Computed values

When lead titanate (PbTiO3) (P4mm) (biaxially strained by +2% in the (001) plane) is calculated with PBEsol, the energy relative to the unstrained structure is 5.524 meV atom⁻¹ and the mean biaxial stress (tension positive) is 3.885 GPa. We ran PBE on AlN (F-43m) and found that its polycrystalline Poisson's ratio ν (Hill average) is 0.243, its polycrystalline longitudinal elastic wave velocity v_l is 10.54 km/s, its transverse sound velocity v_t of the polycrystalline aggregate is 6.145 km/s and its θ_D from the mean sound velocity is 922.2 K. In experiments on AlN (P63mc), the Poisson's ratio is 0.237 (ceramic, sintered, 4-6 um grains, 1-2% voids) and the transverse speed of sound is 6.4 km/s (from the single-crystal elastic constants). In experiments on AlN (wurtzite, P63mc), the longitudinal speed of sound is 10.127 km/s and the Debye temperature is 950 K (0 K, calorimetric). When Sc3InB (Pm-3m) (same cell size and shape as Sc3InN) is calculated with PET-OMat-S (machine-learned potential), the lowest zone-center optical phonon frequency (negative if imaginary) is 137.2 cm^-1. When cristobalite-type boron arsenate (I-4) (biaxially strained by +1.5% in the (001) plane) is calculated with PBEsol, the G_H is 40.56 GPa, the aggregate Young's modulus Y (VRH) is 95.66 GPa, the elastic stiffness constant C11 is 113.8 GPa, the elastic stiffness constant C12 is -14.45 GPa and the elastic stiffness constant C13 is 40.73 GPa. We ran PBEsol on TiTaCu2 (P4/mmm) (same cell size and shape as TiTaRu2) and found that its electronic density of states near the Fermi level (within about 0.2 eV) is 1.093 states/eV per atom, its average v_F is 1.945 10⁵ m/s, its spin polarisation near the Fermi level is -3.31 %, its maximum spin magnetic moment on a single atom is 0.231 Bohr magnetons, its orientationally averaged unscreened plasma frequency is 3.749 eV and its Drude plasma frequency for light polarized in the basal plane is 3.892 eV. When copper dialuminide (CuAl2) (P-3m1) is calculated with RPBE, the volume per atom is 14.9 Å3/atom. As measured, CuAl2 (I4/mcm) has a volume of 14.96 Å³/atom (diffraction). We ran GW (G0W0 from PBE) on 3C-SiC (F-43m) (-3.6% biaxial strain in the (001) plane) and found that its theoretical minimum direct band gap is 5.618 eV. As measured, unstrained SiC (3C, F-43m) has a smallest direct gap of 5.8 eV (X5v-X1c critical point transition, assigned with band calculation, reflectivity). We ran PET-OMAD-S (machine-learned potential) on CuRh (P4/mmm) and found that its G_H is 71.57 GPa, its aggregate Young's modulus Y (VRH) is 193.6 GPa, its highest Gamma-point phonon wavenumber of the calculated cell is 260.3 cm^-1, its ΔH_mix from the Fm-3m end members Rh and Cu is 141.7 meV atom⁻¹, its polycrystalline Poisson's ratio ν (Hill average) is 0.352 and its polycrystalline longitudinal elastic wave velocity v_l is 5.340 km/s.